* PbSiGe2 (C2/m): DFT (LDA) mean atomic volume 24.5 Å³ per atom
* In-Zn compound InZn₂ (#12): DFT (PBEsol) mean atomic volume 17.9 Å³ per atom
* calcium gallium bismuth antimonide (Ca₃Ga₆BiSb₂) (#12): HISS mean atomic volume 24.0 Å³ per atom
* strontium bismuth oxide (SrBi₂O₆) (#162), at 12 GPa: DFT (r2SCAN) mean atomic volume 14.1 Å³ per atom; vs expt.: SrBi2O6 (P-31m) at ambient pressure: volume = 15.77 Å³/atom (diffraction)
* TaNb₃AsBi₃ (#25), -2.4% uniaxial strain along [010]: hybrid DFT (HSE06) mean atomic volume 21.1 Å³ per atom
* Mn2OsSi (Pmmm): DFT (PBEsol) (remark: doubtful) mean atomic volume 11.9 Å³ per atom
* CdHg₃Te₃Se (#8): PET-OMat-S (machine-learned potential) mean atomic volume 35.2 Å³ per atom
* cobalt niobium silicide (Co₂NbSi₃) (#115): DFT (PBEsol) mean atomic volume 13.7 Å³ per atom
* Cd₃Zn₂Se₄Te (#8), at 6 GPa: PET-MAD-S 1.6 (machine-learned potential) mean atomic volume 24.8 Å³ per atom
* Ca-Y-Pt compound CaYPt₂ (#5): DFT (r2SCAN) mean atomic volume 22.4 Å³ per atom
* Ba2PtZnN (P4/mmm): DFT (r2SCAN) mean atomic volume 26.2 Å³ per atom
* sodium barium zirconium oxide (NaBaZr₂O₆) (#123): DFT (LDA) mean atomic volume 14.1 Å³ per atom
* In₂AlGaN₂Sb₂ (#6): r²SCAN+D4 mean atomic volume 21.9 Å³ per atom
* MgCd₃S₂Se₂ (#6): DFT (r2SCAN) mean atomic volume 26.4 Å³ per atom
* hafnium tin platinum selenide (HfSnPtSe₆) (#149): BEEF-vdW mean atomic volume 28.1 Å³ per atom
* L12 Fe3Ga (Pm-3m): hybrid DFT (HSE06) mean atomic volume 12.7 Å³ per atom; vs expt.: volume = 12.67 Å³/atom (diffraction)
* TaPdTe₃S (#156): HSE06+D3(BJ) mean atomic volume 22.2 Å³ per atom
* lanthanum iron germanide (LaFeGe₃) (#107), -1.5% biaxial strain in the (001) plane: r²SCAN+SOC mean atomic volume 18.4 Å³ per atom; vs expt.: unstrained LaFeGe3 (I4mm): volume = 19.01 Å³/atom (295 K, diffraction)
* yavapaiite-type SrGeP₂O₈ (#12): CAM-B3LYP mean atomic volume 12.4 Å³ per atom; vs expt.: SrGeP2O8 (C2/c): volume = 12.17 Å³/atom (293 K, diffraction)
* Ni-Al compound NiAl₂ (#225): DFT (LDA) mean atomic volume 14.5 Å³ per atom
* Ti-Nb-Ru compound Ti₂Nb₂Ru (#166): HISS mean atomic volume 16.3 Å³ per atom
* Li₂Mg₂AsP (#115), 1 + 1 superlattice: PET-OMAD-S (machine-learned potential) mean atomic volume 18.5 Å³ per atom
* In4As3Sb (R3m), -1.5% biaxial strain in the (0001) plane: N12 mean atomic volume 29.1 Å³ per atom
* Ta-Nb-Ir compound Ta₂NbIr (#225): DFT (r2SCAN) mean atomic volume 16.7 Å³ per atom
* Zr₄V₂CN₅ (#156): DFT (r2SCAN) mean atomic volume 11.0 Å³ per atom
* barium zinc silicide (BaZn₄Si₃) (#123): DFT (PBEsol) mean atomic volume 18.4 Å³ per atom
* Ba-Ca-Cd compound BaCa₄Cd (#123), +3% biaxial strain in the (001) plane: r²SCAN+D3(BJ)+SOC mean atomic volume 41.0 Å³ per atom
* titanium tungsten nitride (TiWN₂) (#59): PET-OMat-S (machine-learned potential) mean atomic volume 9.9 Å³ per atom
* BClBrI (#11): r²SCAN+D3(BJ) mean atomic volume 32.8 Å³ per atom
* wurtz-stannite AgCd₂GaS₄: MACE-MPA-0 (machine-learned potential) mean atomic volume 24.3 Å³ per atom; vs expt.: volume = 23.30 Å³/atom (293 K, diffraction)
* Zr2N2S (P-3m1): DFT (r2SCAN) (remark: doubtful: two programs disagree under PBEsol) mean atomic volume 14.6 Å³ per atom; vs expt.: volume = 14.43 Å³/atom (diffraction)
* zinc-blende copper(I) bromide, at 0.5 GPa: DFT (r2SCAN) mean atomic volume 22.4 Å³ per atom; vs expt.: CuBr (F-43m) at ambient pressure: volume = 23.09 Å³/atom (diffraction)